Y2C (R-3m): calculated and measured properties

Resistivity at 300 K
- calculated, PBEsol: 49.58 μΩ cm
- calculated, r2SCAN: 59.65 μΩ cm
- experiment: 217 μΩ cm (polycrystal, 300 K)
- experiment: 446 μΩ cm (293 K)

Lattice constant a
- calculated, PBEsol: 3.562 Å
- experiment: 3.625 Å (diffraction)